First-principles data

We ran HSE06 hybrid DFT on monoclinic Ta2Nb2W4BC3 (#8) and found that its calculated band gap is 0.00 eV. We ran PBE0 on trigonal Mg2STe (#156) (4 GPa) and found that its calculated band gap is 3.17 eV. We ran r2SCAN+SOC on orthorhombic TaMoZnPt (#47) and found that its calculated band gap is 0.00 eV. When triclinic TlIn3H4S4 (#1) is calculated with vdW-DF-cx, the calculated band gap is 1.29 eV. We ran PBEsol+DMFT on Ni3V2O8 (Cmce) and found that its calculated band gap is 3.06 eV. In the lab, Ni3V2O8 (Cmce) shows a band gap of 2.35 eV (Kagome staircase, commensurate antiferromagnetic state, single crystal, 1.6 K, optical absorption). We ran HSE06 hybrid DFT on monoclinic Mg3Hf5ZrN3 (#8) and found that its calculated band gap is 0.00 eV. We ran r2SCANh on Mg2SnSiN4 (I-42m) and found that its calculated band gap is 2.55 eV. When trigonal Pt3AuInSn (#156) is calculated with N12, the calculated band gap is 0.00 eV. We ran LAK on rhombohedral Ba2LaPt3Sn3 (#155) and found that its calculated band gap is 0.00 eV. When rhombohedral Cd4Zn3S5Te2 (#160) is calculated with r2SCAN+rVV10, the calculated band gap is 0.00 eV. We ran DD-r2SCANH on monoclinic Mg2Si2P3Sb (#5) and found that its calculated band gap is 1.79 eV. When Hf3Cu2 (I4/mmm) (at 4 GPa) is calculated with HISS, the calculated band gap is 0.00 eV. When PbCd2SeTe2 (Cm) (-1.5% uniaxial strain along [010]) is calculated with mBJ, the calculated band gap is 2.03 eV. We ran HSE06 hybrid DFT on Mg2YSi2 (P4/mmm) and found that its calculated band gap is 0.00 eV. When tetragonal ScHfZr2N (#123) is calculated with optB88-vdW, the calculated band gap is 0.00 eV. When In2Ga2AsSbP2 (Pm) (at 0.5 GPa) is calculated with HSE06 hybrid DFT, the calculated band gap is 0.69 eV.